First-principles data

Hf2 Nb1 Te2 (I4/mmm, no. 139) by r2SCAN+D3(BJ) -> lattice parameter along the a axis 3.636 Å, lattice constant c 17.97 Å, crystallographic density D_x 9.857 g/cm^3, mean nearest-neighbor separation 2.933 Å, average spacing between neighboring layers 8.986 Å
Al3 Cu1 Y3 (P1̄, no. 2) by DFT (r2SCAN) -> lattice parameter along the a axis 4.408 Å, length of lattice vector b 5.816 Å, lattice constant c 13.64 Å
Ag1 Ba3 Sr3 Zn2 (P31m, no. 157) by DFT (PBEsol) -> lattice parameter along the a axis 8.665 Å, lattice constant c 5.223 Å
1T-titanium ditelluride (P3̄m1, no. 164), Sc_Ti center, 1/9 substitution by r2SCAN+D3(BJ) -> lattice parameter along the a axis 3.812 Å, lattice constant c 6.526 Å, ⟨d_NN⟩ (dopant site, 6-fold coordination) 2.855 Å, relative change in volume per atom 1.338 %
Zr3Al2O (P4132) by DFT (r2SCAN) -> lattice parameter along the a axis 7.368 Å, crystallographic density D_x 5.707 g/cm^3, mean nearest-neighbor separation 2.442 Å, min. internuclear distance 2.303 Å
cubic antiperovskite Ca₃GeO, Cl_O center, 1/8 substitution by DFT (r2SCAN) -> lattice parameter along the a axis 4.775 Å, ⟨d_NN⟩ (dopant site, 6-fold coordination) 2.574 Å, relative change in volume per atom 3.805 %
RuB₂ (ruthenium diboride) (Pmmn, no. 59) by DFT (PBEsol) -> lattice parameter along the a axis 2.851 Å, length of lattice vector b 4.622 Å, lattice constant c 4.024 Å, crystallographic density D_x 7.682 g/cm^3, mean nearest-neighbor separation 1.928 Å, avg. distance from B to its 3 NNs 1.852 Å; vs experiment: a = 2.865 Å (neutron powder diffraction, on the paper's own axes), density = 7.567 g/cm³ (X-ray)
ScV2AlO6 (R3), Si substituting for Al, 1 in 4 by DFT (r2SCAN) -> lattice parameter along the a axis 5.040 Å, lattice constant c 13.68 Å, ⟨d_NN⟩ (dopant site, 6-fold coordination) 1.817 Å, relative change in volume per atom 0.012 %
C6 Mo1 Si6 Ti17 (Amm2, no. 38) by DFT (r2SCAN) -> lattice parameter along the a axis 8.184 Å, length of lattice vector b 9.499 Å, lattice constant c 10.38 Å
chalcopyrite silver aluminium selenide (I4̄2d, no. 122), Ti_Al center, 1/10 substitution by DFT (r2SCAN) -> lattice parameter along the a axis 5.989 Å, lattice constant c 11.05 Å, ⟨d_NN⟩ (dopant site, 4-fold coordination) 2.478 Å, relative change in volume per atom 0.619 %
Bi1 Sc1 Se4 Tl2 (P2/m, no. 10) by DFT (r2SCAN) -> lattice parameter along the a axis 7.186 Å, length of lattice vector b 4.110 Å, lattice constant c 8.008 Å
Co5 Ir2 (R3̄m, no. 166), Rh_Co center (site 2 of 3), 5% Rh substitution by DFT (PBEsol) -> lattice parameter along the a axis 2.590 Å, lattice constant c 42.94 Å, ⟨d_NN⟩ (dopant site, 12-fold coordination) 2.548 Å, relative change in volume per atom 0.873 %
chalcopyrite copper aluminum disulfide, Ge_Cu center, 1/10 substitution by hybrid DFT (HSE06) -> lattice parameter along the a axis 5.445 Å, lattice constant c 10.32 Å, ⟨d_NN⟩ (dopant site, 4-fold coordination) 2.640 Å, relative change in volume per atom 2.425 %
Ag1 Cu2 P1 S4 (Pmn2₁, no. 31) by DFT (r2SCAN) -> lattice parameter along the a axis 7.634 Å, length of lattice vector b 6.267 Å, lattice constant c 6.176 Å; vs experiment: a = 7.632, b = 6.292, c = 6.176 Å (single crystal, 293 K, single-crystal X-ray diffraction, on the paper's own axes)
Zr3WN6 (Cmc21), V substituting for W, 1 in 4 by DFT (r2SCAN) -> lattice parameter along the a axis 8.614 Å, length of lattice vector b 10.87 Å, lattice constant c 5.281 Å, ⟨d_NN⟩ (dopant site, 4-fold coordination) 1.803 Å, relative change in volume per atom -1.094 %
PbHfO₃ (lead hafnate) (P2₁/m, no. 11), Sb_Pb center, 25% Sb substitution by DFT (r2SCAN) -> lattice parameter along the a axis 5.363 Å, length of lattice vector b 3.390 Å, lattice constant c 8.130 Å, ⟨d_NN⟩ (dopant site, 4-fold coordination) 2.094 Å, relative change in volume per atom -3.159 %
C6 Nb1 Ta4 Ti1 (Pmm2, no. 25), Sc_Ti center, 1/4 substitution by DFT (r2SCAN) -> lattice parameter along the a axis 3.150 Å, length of lattice vector b 4.457 Å, lattice constant c 9.446 Å, ⟨d_NN⟩ (dopant site, 6-fold coordination) 2.260 Å, relative change in volume per atom 0.624 %
Cd3 Se4 Sn1 (P4/mmm, no. 123) by DFT (r2SCAN) -> lattice parameter along the a axis 4.090 Å, lattice constant c 11.48 Å
Cu1 Ni1 Rh1 Zn1 (F4̄3m, no. 216) by DFT (r2SCAN) -> lattice parameter along the a axis 5.803 Å
α-ruthenium tetraphosphide (P2₁/c, no. 14) by DFT (r2SCAN) -> lattice parameter along the a axis 4.703 Å, length of lattice vector b 4.691 Å, lattice constant c 7.122 Å
Ge3 Hf5 (P6₃/mcm, no. 193), Ni_Ge center, 1/12 substitution by DFT (r2SCAN) -> lattice parameter along the a axis 7.932 Å, lattice constant c 5.553 Å, ⟨d_NN⟩ (dopant site, 11-fold coordination) 2.879 Å, relative change in volume per atom -0.364 %
L12 TaIr₃ by DFT (r2SCAN) -> lattice parameter along the a axis 3.898 Å; vs experiment: a = 3.889 Å (diffraction)
Fe3Co4NiB4 (Amm2) by DFT (PBEsol) -> lattice parameter along the a axis 6.963 Å, length of lattice vector b 4.159 Å, lattice constant c 7.030 Å
As2 Po2 Se1 (C2/m, no. 12) by r2SCAN+D3(BJ) -> lattice parameter along the a axis 6.982 Å, length of lattice vector b 4.033 Å, lattice constant c 10.10 Å, crystallographic density D_x 7.759 g/cm^3, mean nearest-neighbor separation 2.851 Å, avg. distance from As to its 6 NNs 2.856 Å
Ga6 In2 N7 Sb1 (Pm, no. 6), C_N center (site 5 of 7), 1/14 substitution by DFT (PBEsol) -> lattice parameter along the a axis 5.322 Å, length of lattice vector b 3.227 Å, lattice constant c 13.53 Å, ⟨d_NN⟩ (dopant site, 4-fold coordination) 2.007 Å, relative change in volume per atom 1.794 %
Ni12 Pt2 Si7 (P6̄, no. 174), Co_Ni center (site 4 of 4), 4.17% Co substitution by DFT (r2SCAN) -> lattice parameter along the a axis 9.898 Å, lattice constant c 2.787 Å, ⟨d_NN⟩ (dopant site, 13-fold coordination) 2.552 Å, relative change in volume per atom 0.055 %
Ni3 Si4 (C2/m, no. 12) by DFT (r2SCAN) -> lattice parameter along the a axis 10.78 Å, length of lattice vector b 3.611 Å, lattice constant c 4.638 Å, crystallographic density D_x 5.477 g/cm^3, mean nearest-neighbor separation 2.305 Å, β (conventional cell) 104.3 °
Al1 Ga3 In4 Sb8 (Pm, no. 6), Zn_Ga center (site 1 of 3), 1/6 substitution by DFT (r2SCAN) -> lattice parameter along the a axis 7.751 Å, length of lattice vector b 4.455 Å, lattice constant c 14.76 Å, ⟨d_NN⟩ (dopant site, 4-fold coordination) 2.656 Å, relative change in volume per atom -0.416 %
breyite (calcium metasilicate) by DFT (r2SCAN) -> lattice parameter along the a axis 6.664 Å, length of lattice vector b 6.707 Å, lattice constant c 9.286 Å
In1 Sc1 Sr1, (100) slab, ~7 Å thick, indexed on the ordered crystal's axes by DFT (PBEsol) -> lattice parameter along the a axis 4.919 Å, length of lattice vector b 7.701 Å, mean nearest-neighbor separation 3.038 Å, thickness t measured between outermost atomic centres 4.769 Å
L12 Pt3In (Pm-3m), W substituting for In, 1 in 8 by DFT (r2SCAN) -> lattice parameter along the a axis 4.005 Å, ⟨d_NN⟩ (dopant site, 12-fold coordination) 2.757 Å, relative change in volume per atom -0.734 %
As1 Au2 Rb1 S4 (I222, no. 23) by DFT (r2SCAN) -> lattice parameter along the a axis 6.228 Å, length of lattice vector b 8.115 Å, lattice constant c 8.728 Å